Crystal & Space group & Case & lab value & Method & Remark & Result \\
\hline
HfPd14Al & P4/mmm & neutral Pd vacancy (site 5 of 5), 32-atom cell & - & DFT (r2SCAN) & - & density of states within about 0.4 eV of the Fermi level 0.871 states/eV per atom \\
MnGaAl & Amm2 & - & - & DFT (r2SCAN) & doubtful & volume 16.2 Å³ per atom \\
cubic Cu7Ge & Fm-3m & Ge-site Sb (SbGe), substituted fraction x = 1/4 & - & r2SCAN+SOC & doubtful & substitution energy 0.59 eV \\
trigonal ordered MoVS1.5Se2.5 & P3m1 & vanadium-site Fe (Fe_{V}) (next to 6 Se), substituted fraction x = 1/6 & - & N12 & - & density of states within about 0.4 eV of the Fermi level 0.340 states/eV per atom; spin polarisation near the Fermi level -8.12 %; net spin moment of the cell 1.801 μB; largest spin moment on one atom 0.557 μB \\
rhombohedral ordered Mg0.2Zn0.8S0.8Te0.2 & R3m & (11-20) slab, 3.9 Å thick film & - & OFR2 & - & ionization potential 5.96 eV \\
Ta2GaC MAX phase & P63/mmc & Ta-site Co (CoTa), substituted fraction x = 1/16 & - & DFT (r2SCAN) & - & density of states within about 0.4 eV of the Fermi level 0.370 states/eV per atom \\
monoclinic La2AgF8 & C2/m & - & - & SevenNet-l3i5 (machine-learned potential) & - & lowest optical phonon at the zone centre (negative if imaginary) 48.73 cm⁻¹ \\
enargite-type Cu3SbS4 & - & Sb-site Cd (CdSb), substituted fraction x = 1/4 & - & r2SCAN+D3(BJ) & - & density of states within about 0.4 eV of the Fermi level 0.419 states/eV per atom \\
CaPd3Bi & Imma & neutral Pd-on-Bi antisite, 30-atom cell, from the pure elements & - & r2SCAN+SOC & - & defect formation energy 0.45 eV \\
Ti3MoIr & Cmcm & (001) surface, 6.6 Å film & - & PET-OMat-S (machine-learned potential) & - & surface energy 2.15 J/m² \\
hexagonal WAl5 & P6322 & Al-site Pd (PdAl) (site 3 of 3), substituted fraction x = 1/30 & - & PET-OMat-S (machine-learned potential) & - & substitution energy -0.77 eV \\
tetragonal FeSn4 & P4/mcc & (101) slab, 8.5 Å thick film & - & DFT-PBEsol & - & density of states within about 0.2 eV of the Fermi level 0.679 states/eV per atom; spin polarisation near the Fermi level -15.80 %; largest spin moment on one atom 1.704 μB \\
orthorhombic hafnium oxide & Pbcn & - & HfO2 (P21/c): volume 11.53 Å³/atom (diffraction) & DFT (r2SCAN) & - & volume 12.1 Å³ per atom \\
tetragonal LiCaN & P42/mmc & neutral H interstitial (H_{i}), 24-atom supercell, elemental reference states & - & DFT-PBEsol & - & defect formation energy 0.39 eV \\
monoclinic WTi3O8 & P2/m & neutral missing Ti atom (VTi) (site 2 of 2), 24-atom supercell, elemental reference states & - & PET-MAD-S 1.6 (machine-learned potential) & - & defect formation energy 6.74 eV \\
tetragonal WRh2 & I41/amd & (001) slab, 5.7 Å thick film & - & DFT-PBEsol & - & density of states within about 0.2 eV of the Fermi level 1.255 states/eV per atom \\
cubic tungsten & Pm-3n & substitutional Si impurity (SiW) (12-fold site), substituted fraction x = 1/32 & - & vdW-DF3-opt2 & - & density of states within about 0.4 eV of the Fermi level 0.502 states/eV per atom \\
monoclinic K2CaSn2S4 & C2/m & (100) slab, 19.5 Å thick film & - & DFT-PBEsol & - & electron affinity 2.98 eV \\
tetragonal Ti2CoGa & P4/mmm & Co-site Ru (RuCo), substituted fraction x = 1/8 & - & DFT-PBEsol & - & substitution energy -0.28 eV \\
tetragonal ordered In0.5Ga0.25Al0.25Te & I-42m & (100) slab, 16.6 Å thick film & - & DFT-PBEsol & doubtful: the cells may differ in a second way, such as a distortion that only some of them made, so their differences needn't come from the stated change & ionization potential 4.93 eV \\
tetragonal Sr2Ti2As2OF2 & I4/mmm & (100) slab, 8.0 Å thick film & - & DFT (LDA) & doubtful: it includes the strain energy of another functional's geometry & surface energy 1.29 J/m² \\
rhombohedral Sc3Ge2 & R-3 & neutral native Sc interstitial (Sc_{i}), 30-atom simulation cell, Sc-rich chemical potentials & - & DFT (r2SCAN) & - & defect formation energy 0.60 eV \\
tetragonal Cu8Si & I4/mmm & - & - & DFT-PBEsol & - & density of states within about 0.2 eV of the Fermi level 0.291 states/eV per atom; shear modulus (Hill average) 53.09 GPa; Young's modulus (Hill average) 144.2 GPa; elastic constant C11 277.2 GPa; elastic constant C12 87.08 GPa; elastic constant C13 146.6 GPa \\
tetragonal Hf5CuZn4 & P4/mmm & neutral missing Hf atom (VHf) (site 1 of 3), 40-atom supercell, elemental reference states & - & PET-OMat-S (machine-learned potential) & - & defect formation energy 1.53 eV \\
Ni2CuAl3 & P21/m & neutral Cu-on-Ni antisite (site 2 of 2), 24-atom cell & - & DFT (r2SCAN) & - & density of states within about 0.4 eV of the Fermi level 0.261 states/eV per atom \\
orthorhombic NbV2C & Cmcm & - & - & DFT (r2SCAN) & - & theoretical band gap 0.00 eV \\
rock-salt YN & Fm-3m & F substituting for N, 3.7% F & undoped YN (Fm-3m): band gap 1.5 eV & hybrid DFT (HSE06) & - & theoretical widest gap near the Fermi level 1.094 eV; theoretical gap between filled and empty levels 0.000 eV \\
rhombohedral Y8Bi3SbTe4 & R-3m & Te-site S (STe) (site 1 of 2), substituted fraction x = 1/8 & - & DFT-PBEsol & - & density of states within about 0.4 eV of the Fermi level 0.412 states/eV per atom \\
tetragonal Pd2CuIn & P4/mmm & - & - & DFT (r2SCAN) & - & lattice constant a 4.061 Å; lattice constant c 3.696 Å \\
Zr4V2C3N3 & P3m1 & Mn substituting for V (next to 3 C and 3 N), 1 in 6 & - & DFT-PBEsol & - & density of states within about 0.4 eV of the Fermi level 0.390 states/eV per atom; spin polarisation near the Fermi level 8.52 %; net spin moment of the cell 1.88 μB; largest spin moment on one atom 1.501 μB \\
ThAu2In & - & film, in (110) orientation,, approximately 12 Å thick & - & DFT (r2SCAN) & - & density of states within about 0.2 eV of the Fermi level 0.539 states/eV per atom \\
ZrCo2Ni4 & - & (101) film, about 11 Å thick (on the ordered crystal's own axes), with Pd for the outermost Ni & - & DFT-PBEsol & - & net moment 0.54 μB per atom \\